First-principles data

| Formula | Symmetry | Case | measured | Method | Remark | Result |
|---|---|---|---|---|---|---|
| InCu4Sc | #216 | - | - | MS2 | - | DOS within ~0.2 eV of E_F 0.104 states/eV per atom |
| TiNi2 | Cmcm | +1% uniaxial strain along [010] | - | GGA-PBEsol | doubtful: the average over energy may be far from the value at the Fermi level itself, and can even change the other way | DOS within ~0.2 eV of E_F 0.891 states/eV per atom |
| Al3ScInN5 | #160 | - | - | MACE-MPA-0 (machine-learned potential) | - | atomic volume 12.5 A^3/atom |
| SiBr2Cl | #12 | at p = 1 GPa | - | rVV10 | - | computed minimum vertical band gap 3.962 eV |
| V2YGe2 | #139 | - | - | LAK | doubtful: it includes the strain energy of another functional's geometry | formation energy from the elements -0.56 eV atom⁻¹ |
| PbHgAg2S2Se2 | #42 | - | - | optB88-vdW | doubtful: it includes the strain energy of another functional's geometry | formation energy from the elements -0.14 eV atom⁻¹ |
| HgMgLi2F6 | #146 | under uniaxial strain of +3% in the [0001] direction | - | r²SCAN | - | average transverse strain -0.602 % |
| LuH2I | #166 | - | - | optPBE-vdW | - | C13 6.03 GPa; C33 40.52 GPa; C44 6.28 GPa; Poisson's ratio (Hill) 0.267 |
| PtZrGeSi | #31 | - | - | r²SCAN | - | DOS within ~0.2 eV of E_F 0.318 states/eV per atom |
| CaGe | #63 | - | - | GGA-PBEsol | doubtful | ⟨v_F⟩ 3.812 10⁵ m/s |
| GeNb2GaSb2 | #115 | - | - | rev-vdW-DF2 | doubtful: the pseudopotential, basis or grid may have caused an error | min. optical phonon freq. at Γ (imag. as negative) 80.75 cm^-1 |
| In2GaAlP4 | Pm | -1% uniaxial strain along [010] | unstrained Al0.25Ga0.25In0.5P (alloy, F-43m): band gap = 2.25 eV (disordered alloy, at direct-indirect crossover composition) | DD-PBE0 | - | computed VBM–CBM gap 1.63 eV |
| Zn4MgSe3Te2 | #160 | - | - | HISS | - | CBM effective mass 0.16 m_0 |
| vacancy-ordered double perovskite Rb2SeBr6 | - | - | - | GGA-PBEsol | - | atomic volume 31.9 A^3/atom |
| Mg2CaNP | #123 | - | - | GGA-PBEsol | - | computed VBM–CBM gap 0.27 eV |
| CrAuS2 | #166 | - | CrAuS2 (R3m): volume = 18.78 Å³/atom (diffraction) | GGA-PBEsol | - | atomic volume 18.3 A^3/atom |
| NaBiTi2O6 | Imm2 | - | - | r²SCAN | - | atomic volume 11.5 A^3/atom |
| BeHg3S4 | I-42m | - | - | HSE | - | min. optical phonon freq. at Γ (imag. as negative) 34.19 cm^-1 |
| Y3LuO6 | P3m1 | - | - | LDA | doubtful: it includes the strain energy of another functional's geometry | formation energy from the elements -3.90 eV atom⁻¹ |
| GaCdRbBr6 | #149 | - | - | r²SCAN-L | - | formation energy from the elements -1.25 eV atom⁻¹ |
| Al5AgTi4 | #123 | - | - | GGA-PBEsol | - | C33 156.3 GPa; C44 98.60 GPa; Poisson's ratio (Hill) 0.281; speed of sound (longitudinal, polycrystalline) 6.630 km s⁻¹; polycrystalline transverse sound velocity 3.659 km s⁻¹; elastic-constant Debye temperature T_D 483.6 K |
| TaNb2Mo5 | I4/mmm | -1% biaxial strain in the (001) plane | - | r²SCAN | - | strain perpendicular to the (001) plane 0.743 % |
| Al4N3P | #156 | - | - | PET-OMat-S (machine-learned potential) | - | G_VRH 79.71 GPa; Young's modulus (Voigt–Reuss–Hill average) 201.5 GPa; C11 239.4 GPa; C12 77.36 GPa; C13 91.43 GPa; C33 288.2 GPa |
| PbBaTe2 | #160 | - | - | HSE | - | computed VBM–CBM gap 1.94 eV |